DFT results

crystal  symmetry  case  functional  result  experiment
(331)-oriented C15 Al2Sc surface  Fd-3m, no. 227  -  r²SCAN  vacuum work function 3.70 eV  -
RhCu3  I4/mmm  (112) surface  r²SCAN  surface energy σ 1.72 J m-2  -
orthorhombic GeSe  -  -  r2SCAN+D4  total magnetic moment per atom 0.00 Bohr magnetons per atom  -
Bi6MoO12  R-3  -  r²SCAN  G-modulus 28 GPa; elastic modulus 73 GPa  -
(133)-oriented CuPd6Fe2 surface  Fmmm, no. 69  -  r²SCAN  vacuum work function 4.80 eV  -
CoZnSb2  P-3m1  -  r²SCAN  average formation energy E_f for a vacancy set 0.96 eV  -
monoclinic Cu2GeS3  -  -  DD-r2SCANH with spin-orbit coupling  computed Eg 0.95 eV  band gap = 1.59 eV (exciton photoluminescence)
(31-1)-oriented NbRbOI4 surface  C2, no. 5  -  r²SCAN  surface energy σ 0.11 J m-2  -
Nb10C7  C2/m, no. 12  dilute Ge solute  r²SCAN  ΔH_sol(Ge on C site) 2.50 eV; E_sol(Ge_C) at the solubility limit 3.62 eV; ΔV per Ge-for-C substitution 11.9 Å³  -
CuHg2BS4  Pmn21  (110) surface  r²SCAN  valence band maximum below the vacuum level 5.47 eV  -
Sr4CdO5  I4/m  -  a hybrid's calculation of manganese's light (HSE06 ΔSCF on r2SCAN+U's structure, scaled to measurement)  luminescence energy of divalent manganese 1.994 eV  -
(102)-oriented Sn3Si surface  P-4m2, no. 115  -  r2SCAN+rVV10  surface energy σ 0.86 J m-2  -
Sr24W7SeO48  P-1  -  r2SCANh  ρ_calc 6.24 g cm⁻³; decomposition energy ΔEd (compound minus competing phases) 2 meV/atom  -
Ba2MoO3F4  Cc  -  r²SCAN  G-modulus 28 GPa; elastic modulus 73 GPa  -
(001)-oriented Ba2CaB2O6 surface  C2/m, no. 12  -  r²SCAN  valence band maximum below the vacuum level 4.17 eV  -
monoclinic MnLiO2  C2/m, no. 12  -  r2SCAN+U  ρ_calc 4.22 g cm⁻³; decomposition energy ΔEd (compound minus competing phases) 15 meV/atom  MnLiO2 (orthorhombic, Pmmn): density = 4.2 g/cm³